DFT-PBE gives Sn2Ge3SiN8 in C2, No. 5 (ε_biax = +1.2% in the (001) plane) an a-axis length of 10.11 Å, a lattice parameter b of 7.041 Å, a length of lattice vector c of 7.072 Å, a D_calc of 5.582 g/cm^3, a mean nearest-neighbour distance of 1.859 Å and a minimum first-shell distance around Si of 1.776 Å. DFT-PBE gives Ni9Ga3C in P4/mmm, No. 123 (ε_biax = +1.5% in the (001) plane) (remark: doubtful: the average over energy may be far from the value at the Fermi level itself, and can even change the other way) an electronic density of states near the Fermi level (within about 0.4 eV) of 0.692 states/eV per atom. DFT (LDA) gives In2Ga3N3As2 in R3m a cell volume per atom of 16.3 Å^3/atom. DFT (LDA) predicts that CuAu-ordered Ga2PAs has an a-axis length of 3.890 Å, a length of lattice vector c of 5.502 Å, a D_calc of 4.892 g/cm^3 and a mean nearest-neighbour distance of 2.369 Å. DFT-PBEsol gives D022 NbAl3 (ε_biax = +0.75% in the (001) plane) an a-axis length of 3.854 Å, a length of lattice vector c of 8.549 Å, a D_calc of 4.546 g/cm^3, a mean nearest-neighbour distance of 2.726 Å, a minimum first-shell distance around Al of 2.726 Å and a longest Al bond length in the first coordination shell of 2.878 Å. Measurements on unstrained NbAl3 (D0_22, I4/mmm) find a = 3.841, c = 8.609 Å. Measurements on unstrained NbAl3 (tetragonal, I4/mmm) find a density of 4.46 g/cm³ (theoretical density). HSE06@PBE predicts that CsCaI2Br in Pmmm (-2% biaxial strain in the (001) plane) has a calculated direct band gap of 4.871 eV. GW (G₀W₀@LDA) gives tetragonal HfO2 a calculated direct band gap of 6.590 eV. In experiments on HfO2 (monoclinic, P21/c), the smallest direct gap is 5.61 eV (powder, 300 K, diffuse reflectance). DFT-PBEsol gives Ru7Pt3 in Amm2, No. 38 (+2.4% axial strain in the [001] direction) a cell volume per atom of 14.0 Å^3/atom. DFT (LDA) gives SnGe13 in Cm, No. 8 (biaxially strained by -3% in the (010) plane, cell otherwise fixed) a strain energy per atom of 24.28 meV atom⁻¹ and a mean biaxial stress (tension positive) of -6.139 GPa. DFT-PBEsol gives In2Al4P3As3 in Cm, No. 8 a cell volume per atom of 23.2 Å^3/atom. PET-MAD-S 1.6 (machine-learned potential) predicts that SnAlS2F in P4/mmm, No. 123 (remark: without LO-TO splitting) has a highest optical phonon frequency at Γ of 510 cm^-1. PBE+D4 gives HgF2 in P4_2/mnm, No. 136 a cell volume per atom of 17.3 Å^3/atom. In experiments on HgF2 (Fm-3m), the volume is 14.17 Å³/atom (diffraction). DFT (LDA) predicts that MoRu in P-6m2, No. 187 has a cell volume per atom of 14.0 Å^3/atom. optB88-vdW gives ZrCl4 in P2/c, No. 13 (-3% axial strain in the [100] direction) (remark: doubtful) a CBM effective mass of 2.54 m_0. DFT-PBEsol gives HfTiN2 in Pmmn a formation energy per atom of -1.80 eV/atom. MACE-MPA-0 (machine-learned potential) gives TaNb5N6 in Pmm2, No. 25 a cell volume per atom of 10.9 Å^3/atom. MACE-MPA-0 (machine-learned potential) predicts that Mo4GaAlC2 in P-6m2, No. 187 has a lowest q = 0 optical phonon frequency ν_opt (minus sign if imaginary) of 65.37 cm^-1. rSCAN predicts that cubic antiperovskite Cu3PdN (ε_biax = +1.5% in the (110) plane) has a calculated band gap of 0.00 eV. DFT-PBE gives Sc5Cr2B2C5 in Cmmm, No. 65 an a-axis length of 7.665 Å, a lattice parameter b of 14.00 Å and a length of lattice vector c of 3.193 Å. PET-MAD-S 1.6 (machine-learned potential) gives K2TaNbO6 in P4/mmm (+1% biaxial strain in the (110) plane, other dimensions held) a lowest q = 0 optical phonon frequency ν_opt (minus sign if imaginary) of -213.2 cm^-1. DFT (LDA) gives wurtzite SiGe in P63mc a cell volume per atom of 20.8 Å^3/atom. optB88-vdW predicts that Hf3ZrO8 in Cmmm, No. 65 (pressure: 5 GPa) (remark: doubtful) has a reciprocal of the direction-averaged inverse hole effective mass of 0.732 m_0. rigid-ion Morse (force field) predicts that Ba2ZrTiO6 in Fm-3m, No. 225 (pressure: 10 GPa) has a cell volume per atom of 13.0 Å^3/atom. AM05 gives L10 FeNi in P4/mmm, No. 123 (ε_biax = +1% in the (001) plane) an electronic density of states near the Fermi level (within about 0.2 eV) of 0.647 states/eV per atom, a mean carrier speed at the Fermi energy of 4.560 10⁵ m/s, a spin polarization near EF of -35.57 %, a maximum spin magnetic moment on a single atom of 2.574 Bohr magnetons, a strain energy per atom of 1.952 meV atom⁻¹ and a mean biaxial stress (tension positive) of 2.348 GPa. Measurements on unstrained FeNi (alloy, Fm-3m) find an ordered moment of 2.6 μB (for Fe, neutron diffuse scattering). HSE06@PBE gives MgCd3Zn4O8 in P3m1, No. 156 a calculated direct band gap of 1.919 eV. PET-OMat-S (machine-learned potential) gives α-WO3 in P4/nmm, No. 129 an energy difference ΔE with respect to the P6/mmm phase of -3.25 meV atom⁻¹. PET-OMat-S (machine-learned potential) predicts that YSc7N8 in P4/mmm, No. 123 has a C44 of 152.1 GPa. PBE+D3 predicts that wurtzite InAs has a cell volume per atom of 28.7 Å^3/atom. Experimentally, InAs (F-43m) has a volume of 27.79 Å³/atom (diffraction). MACE-MPA-0 (machine-learned potential) predicts that AgIn4 in Ccce, No. 68 has a formation energy per atom of 0.00 eV/atom. PBE+D3(BJ) gives In2GaAlP4 in Pm, No. 6 (remark: doubtful: it includes the strain energy of another functional's geometry) a formation energy per atom of -0.34 eV/atom. DFT-PBEsol predicts that V2MoSe6 in P4_2/mnm, No. 136 has a D_calc of 6.187 g/cm^3, a mean nearest-neighbour distance of 2.382 Å, an a-axis length of 6.015 Å, a length of lattice vector c of 9.965 Å and an average nearest-neighbor distance at the 3-coordinate Se site of 2.452 Å. HSE06@PBE predicts that GaAl3O6 in Pm, No. 6 has a calculated direct band gap of 5.101 eV. In the lab, GaAl3O6 (alloy, R-3c) shows a band gap of 7.88 eV (film, XPS energy-loss onset).